crystal, symmetry, case, functional, remark, result, experiment
PbCd3Se3S, Cm, -, DFT (PBEsol), -, formation energy from the elements -0.49 eV/atom, -
ZnPtZr4, "Cmmm, No. 65", -, DFT (PBEsol), -, formation energy from the elements -0.45 eV/atom, -
MgSn2WO6, R3, -, DFT (PBEsol), without LO-TO splitting, highest optical phonon frequency at Γ 801 cm⁻¹, -
L12 ZrAl3, Pm-3m, at 3 GPa, HSE06 hybrid DFT, -, computed E_g 0.00 eV, "ZrAl3 (tetragonal, I4/mmm) at ambient pressure: band gap = 0 eV (a metal, no gap)"
GaIn3Se2S2, "R3m, No. 160", +3% uniaxial deformation along [11-20], PET-OMat-S+D3(BJ) (machine-learned potential), without LO-TO splitting, highest optical phonon frequency at Γ 279 cm⁻¹, -
Sn4SSe3, Pmmm, -, WC, -, computed E_g 0.00 eV, "Sn4SSe3 (alloy, Pnma): band gap = 0.94 eV (300 K)"
SrV2O6 (strontium metavanadate), "C2/m, No. 12", with the lattice vectors of BaV2O6, r2SCAN meta-GGA, -, computed E_g^dir 3.253 eV, -
LaHCl2, R3m, -, M08-SO, -, computed E_g^dir 8.028 eV, -